Calculations on a (130) slab of η-Sn4Au (space group Ccce, no. 68) with r²SCAN yield a work function Φ of 4.14 eV.
With r²SCAN, we obtain for a (110) slab of IrNiHf4 (space group I422, no. 97) an E_surf of 2.09 J m-2.
Calculations on CrSCl (space group Pmmn, no. 59) with r²SCAN+rVV10 (remark: the magnetic order is undecided) yield a total magnetic moment per atom of 1.00 μ_B/atom.
With r²SCAN, we obtain for AgSeO4 (space group C2/c, no. 15) a largest local moment of 0.49 μ_B, a μ_0M_s of 0.13 T and an energy of the lowest non-ferromagnetic order relative to the ferromagnetic state of 4 meV per magnetic atom.
Calculations on Ca2Hf7O16 (space group R-3) (gap: HSE06, wavelength: 589, thickness: 500) with r²SCAN with independent particles and HSE06's gap, at long wavelengths yield an independent-particle refractive index in the long-wavelength limit of 2.005 and a long-wavelength birefringence in the independent-particle approximation of 0.026.
Calculations on SrFeIrO6 (space group P312) with r²SCAN yield a largest local moment of 2.16 μ_B and a μ_0M_s of 0.00 T.
Calculations on a (102) slab of Ni4YGe2 (space group Pnma, no. 62) (spin-paired calculation) with r²SCAN yield a work function Φ of 3.47 eV.
Calculations on ZnSrO2 (space group Pnma, no. 62) with an optimally tuned hybrid (PBE-based) yield a tuned fraction of short-range exact exchange of 26.8 % and a Wannier spread Ω of the orbital used for tuning of 1.19 Å².
With r²SCAN, we obtain for TiBa2O4 (space group P21/c, no. 14) a calculated band-gap energy of 4.79 eV.
Calculations on Sn3Hf5 (space group P63/mcm, no. 193) with r²SCAN+rVV10 yield an E_form of -0.47 eV per atom.
With r²SCAN+D4, we obtain for BiS2 (space group C2/m) a total magnetic moment per atom of 0.00 μ_B/atom.
With G0W0@r²SCAN, we obtain for tetragonal BaTiO3 (space group P4mm) a G0W0 Fermi surface complexity factor for electrons of 2.9, an electron effective mass m* from single-shot GW along the axis of smallest mass of 0.49 m_0, a maximum eigenvalue of the G0W0 electron effective mass tensor of 11.48 m_0, an assured Nv*K* for electrons from one-shot GW of 2.5 and an assured G0W0 electron DOS effective mass of 1.30 m_0.
With r²SCAN, we obtain for a (110) slab of Zn3Mo (space group Pm-3m, no. 221) an E_surf of 2.27 J m-2.
Experiment gives WBi2O6 (Pca21) a static permittivity of 60 (russellite, 298 K). With r²SCANh, we obtain for russellite WBi2O6 a static dielectric constant of 41.5.
With HSE, we obtain for CeSr2O4 (space group Pbam, no. 55) a calculated smallest direct gap of 4.28 eV.
With Meep, on r²SCAN, we obtain for Mn2LaSi2 (space group I4/mmm, no. 139) a wire-grid extinction ratio (ER) at λ = 365 nm of 27.2 dB and a wire grid polarizer transmission (365 nm) of 65 %.
Calculations on Ba2Pd3 (space group Cmce) with r²SCAN yield an E_form of -0.63 eV per atom.
With r²SCAN+rVV10, we obtain for a (121) slab of SnGa4Sb2Te (space group I-4, no. 82) an E_surf of 0.70 J m-2.
With HSE, we obtain for AlSiCN (space group Pca21, no. 29) a calculated smallest direct gap of 4.34 eV.
With r²SCAN+rVV10, we obtain for Ba3Ge2N2 (space group P21/m, no. 11) a rigidity modulus of 24 GPa and an elastic modulus (E) of 62 GPa.
With DD-RSH-CAM, we obtain for cubic Sc2O3 (space group Ia-3, no. 206) an offset of the lowest direct gap above the band gap calculated with DD-RSH-CAM of 0.00 eV.
Experiment gives AlLaO3 (R-3c) a refractive index of 2 (at 1240 nm, spectroscopic ellipsometry). Calculations on rhombohedral AlLaO3 with an independent-particle absorption spectrum (r²SCAN, shifted to HSE06's gap) yield a calculated optical absorption edge minus bandgap of 0.44 eV, a birefringence at 589 nm of 0.017 and an index of refraction at 589 nm of 2.05.
With r²SCAN, we obtain for Sc4GeS2 (space group Pnma, no. 62) a total magnetic moment per atom of 0.00 μ_B/atom.
Calculations on ordered Sc1.5Al0.5N (space group Cmcm, no. 63) with r²SCAN yield a calculated band-gap energy of 0.00 eV.